Calculated properties

* CsRbLi2I4 (Imm2), +1% biaxial strain in the (100) plane: DSH calculated lowest direct bandgap 6.353 eV
* AgScS2 (P3m1): DD-RSH-CAM calculated lowest direct bandgap 3.368 eV
* Hf3TiRh4Sb4 (P-43m): HSE06 hybrid DFT calculated lowest direct bandgap 1.501 eV
* Ba2SnO4 (P21/m), at 4 GPa: HSE06 hybrid DFT calculated lowest direct bandgap 4.575 eV
* K2PbSb2 (Ibam): HISS calculated lowest direct bandgap 0.940 eV, orientationally averaged effective hole mass (harmonic average) 0.460 m_e
* chalcopyrite AgInS2 (I-42d), (001) in-plane biaxial strain of -4.5%, no out-of-plane cell relaxation: HSE06 hybrid DFT calculated lowest direct bandgap 1.629 eV; vs measured: unstrained AgInS2 (chalcopyrite, I-42d): band gap = 1.87 eV (direct)
* GaAl2P3 (P3m1), 1 GPa: r2SCAN meta-GGA calculated lowest direct bandgap 2.594 eV
* AsTeBr (P63mc), lattice fixed to that of AsSeBr: r2SCAN+D3(BJ) calculated lowest direct bandgap 1.211 eV
* MgHg2Se3 (P63mc): HSE06 hybrid DFT calculated lowest direct bandgap 0.671 eV, orientationally averaged effective hole mass (harmonic average) 0.185 m_e
* Sn3ZnO4 (Amm2): HSE06 hybrid DFT calculated lowest direct bandgap 2.791 eV
* Mg2SeTe (P3m1): r2SCAN0 calculated lowest direct bandgap 3.618 eV
* Bi2Si2O7 (C2/m): HSE06 hybrid DFT calculated lowest direct bandgap 3.551 eV, orientationally averaged effective hole mass (harmonic average) 0.870 m_e
* In4Al2AsPSb4 (C2): HSE06 hybrid DFT calculated lowest direct bandgap 0.673 eV
* AlBN2 (Cm), +1.5% biaxial strain in the (001) plane, other dimensions held: MS-B86bl calculated lowest direct bandgap 3.802 eV
* α-AgGaO2 (R-3m): HSE06 hybrid DFT calculated lowest direct bandgap 3.419 eV; vs measured: AgGaO2 (β, Pna21): band gap = 2.1 eV
* HgZn5S3Se3 (P3m1): mBJ calculated lowest direct bandgap 2.017 eV
* LuInS2 (R3m), lattice fixed to that of LuInSe2: r2SCAN0 calculated lowest direct bandgap 3.670 eV
* Ag2Bi2S3Se (C2), lattice fixed to that of Ag2Tl2S3Se: GW (G₀W₀@HSE06) calculated lowest direct bandgap 1.232 eV
* Cd3HgS4 (Cmmm): r2SCANh+SOC (remark: doubtful) calculated lowest direct bandgap 0.938 eV
* BaSiN2 (I-42d), biaxially strained by +1.6% in the (110) plane: BLYP calculated lowest direct bandgap 2.595 eV; vs measured: unstrained BaSiN2 (Cmce): band gap = 4.1 eV (powder, diffuse reflectance)
* InGa4P2As3 (R3m), at 4 GPa: HSE06 hybrid DFT calculated lowest direct bandgap 1.720 eV
* Ga7P3Bi2Sb2 (R3m): r2SCAN0+SOC calculated lowest direct bandgap 0.505 eV
* tetragonal KN3 (I4/mcm): MGGAC calculated lowest direct bandgap 5.067 eV
* LiAlTe2 (P3m1): GGA-PBEsol calculated lowest direct bandgap 1.190 eV
* GaAl4As5 (I-4m2), lattice fixed to that of GaAl4P5: r2SCAN meta-GGA calculated lowest direct bandgap 1.712 eV
* LiTiPdGa (F-43m): r2SCAN0 calculated lowest direct bandgap 2.395 eV
* AuO (I41/a): GGA-PBEsol calculated lowest direct bandgap 0.731 eV
* HfSn2PtS8 (C2/m): DD-r2SCANH+SOC calculated lowest direct bandgap 1.915 eV
* Ag2NaAsSe4 (I-4): HSEsol calculated lowest direct bandgap 1.270 eV
* Ag2InGaTe4 (I-4): HSE06 hybrid DFT calculated lowest direct bandgap 1.098 eV; vs measured: AgGa0.5In0.5Te2 (alloy, I-42d): band gap = 1.14 eV (film, optical absorption)
* SbSI (P3m1): r2SCAN0 calculated lowest direct bandgap 2.906 eV; vs measured: SbSI (phase not stated): smallest direct gap = 2.03 eV (thermoabsorption)
* Ba2CdO3 (C2/c): GGA-PBEsol calculated lowest direct bandgap 2.111 eV